Calculated properties

Formula & Space group & Case & Theory & Remark & Average volume per atom [Å^3/atom] & experiment \\
\hline
EuSe$_2$ & P4/nmm & - & r2SCAN meta-GGA & - & 24.5 & - \\
NaO$_2$Cl & Cmcm & - & DFT (PBEsol) & - & 14.9 & - \\
W3MoMn8 & P3m1 & - & OFR2 & - & 12.0 & - \\
In$_2$GaN$_3$ & Immm & - & r2SCAN meta-GGA & - & 11.6 & - \\
Nb$_3$VAu$_2$ & P1 & - & r2SCAN+rVV10 & - & 16.7 & - \\
Nb$_6$FeBi$_2$ & P$\bar{6}$2m & -3% isotropic strain within the (11$\bar{2}$0) plane & DFT (PBEsol) & - & 18.1 & - \\
Zr$_2$BiSb$_3$ & Fmm2 & - & MACE-MPA-0 (machine-learned potential) & - & 25.2 & - \\
Hf$_2$MnFeIr$_2$Al$_2$ & P$\bar{4}$m2 & - & r2SCAN+rVV10 & doubtful & 15.2 & - \\
MoCrW & P-4m2 & - & DFT (PBEsol) & - & 14.6 & - \\
SrRh$_2$SiGe & I4mm & - & DFT (PBEsol) & - & 18.0 & - \\
PuRu & Pm$\bar{3}$m & - & DFT (PBEsol) & doubtful & 18.3 & volume = 19.03 Å³/atom (diffraction) \\
Y$_4$Ir$_7$Pb$_6$ & Im$\bar{3}$m & - & HSE06 hybrid DFT & - & 20.3 & - \\